DFT results

With DFT (PBE), we obtain for AuPTeI [Pmc2$_1$, no. 26] a density of 6.733 g/cc, an avg. NN distance r$_{NN}$ of 2.652 Å, an a of 3.838 Å, a unit-cell parameter b of 4.577 Å, a length of lattice vector c of 13.55 Å and a mean nearest-neighbour (NN) distance of tellurium for a coordination number of 3 of 2.652 Å. Calculations on LiLaTiO4 [P4/nmm] with PET-OMAD-S (machine-learned potential) (remark: doubtful: it relaxed to a cell whose proportions differ from the given one's by over 8%) yield a volume per atom of 12.0 Å³ per atom. As measured, it has a volume of 12.28 Å³/atom (diffraction). Calculations on a tantalum dopant on a hafnium site ($\mathrm{Ta_{Hf}}$) in ZrHfC [Pmn2$_1$, no. 31] (site fraction 1/8) with r2SCAN meta-GGA yield a substitution energy E$_{sub}$ of 0.17 eV. Calculations on a sheet of BN [Fmm2] (3 layers) with DFT-LDA yield an E$_{vac}$ − E$_{VBM}$ of 6.00 eV.